Crystal; Symmetry; Case; Method; Remark; Highest phonon wavenumber at q = 0 (without LO–TO splitting) [cm^-1]; observed
MnGaGe; P4/nmm, no. 129; under +2.25% shear between [110] and [001]; PET-OMat-S (machine-learned potential); without LO-TO splitting; 261; -
LiSc2In; Cmcm, no. 63; -; GGA-PBEsol; without LO-TO splitting; 359; -
ZnIn2SnP4; I-42m, no. 121; -; PET-OMat-S (machine-learned potential); without LO-TO splitting; 334; -
BaCaCdSe3; Cmcm, no. 63; in the BaCaCdS3 lattice; GGA-PBEsol; without LO-TO splitting; 253; -
ordered HgSe0.75S0.25; Amm2, no. 38; -; r²SCAN; without LO-TO splitting; 234; -
beta-PbO2; -; -; GGA-PBEsol; without LO-TO splitting; 615; highest zone-centre phonon = 653 cm⁻¹ (Raman)
HfO2; P4_2/nmc, no. 137; (100) plane strained biaxially by +2.4%; GGA-PBEsol; without LO-TO splitting; 661; unstrained HfO2 (monoclinic, P21/c): highest zone-centre phonon = 774 cm⁻¹ (highest Raman-active mode, Raman spectroscopy)
Mg2Pd3Sn2; R3m, no. 160; -; GGA-PBEsol; without LO-TO splitting; 268; -
MgScY; I4mm; -; GGA-PBEsol; without LO-TO splitting; 218; -
Nb3CN2; Amm2, no. 38; -; HSE; without LO-TO splitting; 736; -
Ta2Se; P4/nmm, no. 129; (001) plane strained biaxially by +2%; HSE06+D3(BJ); without LO-TO splitting; 238; -
SnAu2Sb; Pm, no. 6; -; GGA-PBEsol; without LO-TO splitting; 138; -
CsMg4P3; P4/mmm; -; MACE-MPA-0 (machine-learned potential); without LO-TO splitting; 334; -
CuSnF6; P-1, no. 2; -4.5% strain along the [010] axis, no transverse cell relaxation; r²SCAN; without LO-TO splitting; 613; -
Cs3RbNa2As2; P3m1, no. 156; -; HSE; without LO-TO splitting; 150; -
Mg2Zn3SSe4; R3m, no. 160; (10-10) plane strained biaxially by +1.6%; PET-OMat-S (machine-learned potential); without LO-TO splitting; 316; -